Simulation summary

seifertite (SiO2) in Pbcn | r2SCAN | V/N: 7.7 A^3/atom [expt.: SiO2 (P3221): volume = 12.56 Å³/atom (diffraction)]
ThTe2 (thorium ditelluride) in #62 | r2SCAN+rVV10 | crystal density: 8.56 g/cc | formation energy ΔEcp relative to the most competing phases: -44 meV per atom | cohesive energy of the solid: 5.21 eV atom⁻¹
AuInS2 in #166, (01-12) face | HSE06, as a correction to r2SCAN | ionisation energy calculated with HSE06: 6.42 eV | electron affinity χ calculated with HSE06: 4.60 eV
Cd3Sn in #59, (201) face | r2SCAN | electron work function: 4.00 eV
Ti2BN in #141, (110) face | r2SCAN | surface energy: 2.09 J/m²
AgAlTeSe in #24, As-for-Se substitution | the study of a defect (r2SCAN+rVV10, against HSE06's band edges, with one trapped carrier's self-interaction removed) | defect formation energy E_f (EF at midgap, most favorable chemical potentials): 0.74 eV
NaPt in #166 | r2SCAN | computed VBM–CBM gap: 0.00 eV
Zr4Ge4Si in #59 | r2SCAN | formation energy: -0.78 eV atom⁻¹
Pb2Mn5O12 in #12 | r2SCAN+U+rVV10 | V/N: 13.1 A^3/atom
LiMgAl2SbTe3 in #8 | derived from HSE06, and from the study of doping limits (r2SCAN+rVV10, against HSE06's band edges) | energy difference between the n-type and p-type doping limits: 0.80 eV
TiTaN2 in R-3m | r2SCAN | magnetic moment per atom: 0.00 μ_B/atom
rhombohedral perovskite lanthanum aluminium oxide, face: (0 1 2) | PBEsol | weighted surface energy γ̄ (Wulff shape): 1.46 J/m² | fraction of the Wulff shape covered by the predominant {hkl} family: 34 % | ECS flatness: 1 | elongation of the Wulff shape: 1 | degree of sphericity of the equilibrium crystal habit: 0.95 | formation energy of a 5 nm nanoparticle: -3.275 eV atom⁻¹
CrB-type calcium monosilicide in #63 | r2SCAN with the RPA's correction | average E_f of a set of vacancies after RPA correction: 1.38 eV
Y2TeO6 in P42/mnm | r2SCAN | bulk modulus K: 166 GPa
Mn3Co8Si5 in #221 | r2SCAN | shear modulus: 128 GPa | modulus of elasticity: 326 GPa
Al3VN4 in #194 | r2SCAN | formation energy: -1.41 eV atom⁻¹
Sc2NiSi6 in #65, (041) face, spin-restricted | r2SCAN | surface energy: 1.34 J/m²
YFe5Ge in #129 | r2SCAN (remark: the magnetic order is undecided) | magnetic moment per atom: 1.88 μ_B/atom
YNb3O6 in #2 | r2SCAN | magnetic moment per atom: 0.00 μ_B/atom
Ti3MnSb2 in #129 | r2SCAN | V/N: 19.2 A^3/atom
VW2O6 in P42/mnm, (100) surface | r2SCAN | electron work function: 4.89 eV
InSbO2F4 in #14 | HSE06 | computed Eg^dir: 3.12 eV | computed Eg^SOC: 3.11 eV
Mg3WO6 in #146 | HSE06 | high-frequency dielectric constant: 3.64 | frequency of the lowest-lying optic mode at the zone centre: 189 cm-1 | frequency of the highest optical mode at the Γ point (LO–TO splitting included): 853 cm-1
Sc4TiTaC5 in #8, (001) face | r2SCAN | surface energy: 1.99 J/m²